{"compound": "Mo4NbRu", "space_group": "P3m1", "method": "DFT (PBEsol)", "room-temperature resistivity [μΩ-cm]": 34.2}
{"compound": "C2GaSiTi4", "space_group": "P-6m2", "method": "DFT (PBEsol)", "room-temperature resistivity [μΩ-cm]": 18.9}
{"compound": "Lu2SbTe", "space_group": "R3m", "system": "lattice fixed to that of Y2SbTe", "method": "DFT (PBEsol)", "room-temperature resistivity [μΩ-cm]": 63.7}
{"compound": "AlPt7", "space_group": "Fm-3m", "method": "r2SCAN meta-GGA", "room-temperature resistivity [μΩ-cm]": 18.1}
{"compound": "bcc tantalum", "system": "under biaxial strain of -0.5% in the (111) plane", "method": "r2SCAN meta-GGA", "room-temperature resistivity [μΩ-cm]": 14.2, "observed": "unstrained Ta (Im-3m): resistivity = 13.5 μΩ cm (298 K)"}
{"compound": "ScHfMo4", "space_group": "F-43m", "method": "DFT (PBEsol)", "room-temperature resistivity [μΩ-cm]": 16.9}
{"compound": "GaO2STi4", "space_group": "P-6m2", "method": "DFT (PBEsol)", "room-temperature resistivity [μΩ-cm]": 145.2}
{"compound": "CuNiRuTa", "space_group": "I-4m2", "method": "r2SCAN meta-GGA", "room-temperature resistivity [μΩ-cm]": 17.6}
{"compound": "CuNiSiSr", "space_group": "P63mc", "method": "r2SCAN meta-GGA", "room-temperature resistivity [μΩ-cm]": 11.8}
{"compound": "Cu2GeZr", "space_group": "P63/mmc", "method": "r2SCAN meta-GGA", "room-temperature resistivity [μΩ-cm]": 29.0}
{"compound": "Ag5Si", "space_group": "P-62m", "method": "DFT (PBEsol)", "room-temperature resistivity [μΩ-cm]": 14.0}
{"compound": "Al3CoNiRu", "space_group": "P3m1", "method": "r2SCAN meta-GGA", "room-temperature resistivity [μΩ-cm]": 8.5}
{"compound": "Mo2W", "space_group": "Cmme", "system": "lattice fixed to that of NbMo2", "method": "r2SCAN meta-GGA", "room-temperature resistivity [μΩ-cm]": 7.2}
{"compound": "TiWGe4", "space_group": "F222", "method": "DFT (PBEsol)", "room-temperature resistivity [μΩ-cm]": 52.3}
{"compound": "Au2MgSc", "space_group": "Fm-3m", "method": "r2SCAN meta-GGA", "remark": "doubtful: two programs disagree under PBEsol", "room-temperature resistivity [μΩ-cm]": 12.7}
{"compound": "ε-tantalum nitride", "space_group": "P-62m", "method": "DFT (PBEsol)", "room-temperature resistivity [μΩ-cm]": 10.9, "observed": "resistivity = 128 μΩ cm (ε)"}
{"compound": "CuNb", "space_group": "P4/mmm", "method": "r2SCAN meta-GGA", "room-temperature resistivity [μΩ-cm]": 14.2}
{"compound": "BaIrRhP2", "space_group": "I-4m2", "method": "r2SCAN meta-GGA", "room-temperature resistivity [μΩ-cm]": 35.4}
{"compound": "As2BaNi2", "space_group": "C2/m", "method": "DFT (PBEsol)", "room-temperature resistivity [μΩ-cm]": 45.0, "observed": "As2BaNi2 (I4/mmm): resistivity = 50 μΩ cm (single crystal, in the basal plane, 300 K, dc resistivity)"}
{"compound": "Sc3Zr", "space_group": "Pm-3m", "method": "DFT (PBEsol)", "room-temperature resistivity [μΩ-cm]": 81.9}
{"compound": "Sc2S", "space_group": "P-3m1", "system": "on the lattice of Sc2Se", "method": "r2SCAN meta-GGA", "room-temperature resistivity [μΩ-cm]": 66.4}
{"compound": "Si4Ti3W3", "space_group": "Amm2", "method": "DFT (PBEsol)", "room-temperature resistivity [μΩ-cm]": 63.9}
{"compound": "AgC2SbTi4", "space_group": "P-6m2", "method": "r2SCAN meta-GGA", "room-temperature resistivity [μΩ-cm]": 32.9}
{"compound": "titanium aluminum carbide 312", "space_group": "P63/mmc", "method": "DFT (PBEsol)", "room-temperature resistivity [μΩ-cm]": 16.2, "observed": "resistivity = 39 μΩ cm (295 K)"}